| formula | space group | functional | result | lab value |
|---|---|---|---|---|
| tetragonal AgAlI4 | No. 88 | r2SCAN meta-GGA | ε_inf 4.03 | - |
| triclinic BaBe2Cl6 | No. 2 | r²SCAN+rVV10 | density 2.90 g/cm³; ΔE vs. competing phases 39 meV per atom; cohesive energy of the solid 4.10 eV per atom | - |
| rhombohedral Cs2CuInCl6 | No. 160 | rev-vdW-DF2 | ΔE vs. competing phases 17 meV per atom | - |
| triclinic Li10Sc3TeBr17 | No. 1 | r2SCAN meta-GGA | static relative permittivity 11.7 | - |
| Na3Sc(BO3)2 | P21/c | r2SCAN meta-GGA | density 2.91 g/cm³; cohesive energy of the solid 5.73 eV per atom | - |
| KNa3Cl4 | Pm-3m | r2SCAN meta-GGA | magnetization M 0.00 μB/atom | - |
| InI | Cmcm | derived from a calculation of masses (PBEsol's bands fitted to HSE06's, with spin-orbit coupling) | limited density-of-states mass md for electrons with the HSE06 hybrid functional 0.39 m0 | - |
| β1-NiZn | - | BEEF-vdW | atomic volume 12.3 Å³/atom | volume 12.19 Å³/atom (diffraction) |
| Pd5AlP | P4/mmm | r2SCAN meta-GGA | atomic volume 14.7 Å³/atom | - |
| NaCu2Si | R-3m | r2SCAN meta-GGA | phonon contribution to the resistivity at room temperature along the best-conducting axis 7.77 μΩ-cm; resistivity anisotropy ρ_max/ρ_min 7.76; electrical resistivity due to phonon scattering at 77 K, calculated with Ziman's formula and the r2SCAN functional 1.95 μΩ-cm; r2SCAN phonon-limited TCR at room temperature 0.36 % per K; r2SCAN Drude scattering time τ at room temperature 12.3 fs; r2SCAN plasma frequency 6.02 eV | - |
| SrGa2HBr5 | P212121 | r2SCAN meta-GGA | calculated direct band gap 3.97 eV | - |
| trigonal Na2Ca2N | No. 164 | optB86b-vdW | E_f -0.54 eV per atom | - |